DFT results

According to B1WC, MgCs2GeS4 in I-42m has a mean atomic volume of 27.7 Å^3/atom.

At the r²SCAN level, AlPd8 in I4/mmm (at 3 GPa) shows a mean atomic volume of 14.5 Å^3/atom.

Experimentally, unstrained VLuO4 (I41/amd) has a volume of 12.80 Å³/atom (298 K, diffraction). At the PET-MAD-S 1.6 (machine-learned potential) level, zircon-type VLuO4 in I41/amd (+3% biaxial strain in the (001) plane) shows a mean atomic volume of 13.3 Å^3/atom.

Measurements on unstrained TaS2 (Fmm2) find a volume of 35.06 Å³/atom (diffraction). According to r²SCAN+D3(BJ), 1T-TaS2 in P-3m1 (+1% uniaxial strain along [11-20]) has a mean atomic volume of 19.4 Å^3/atom.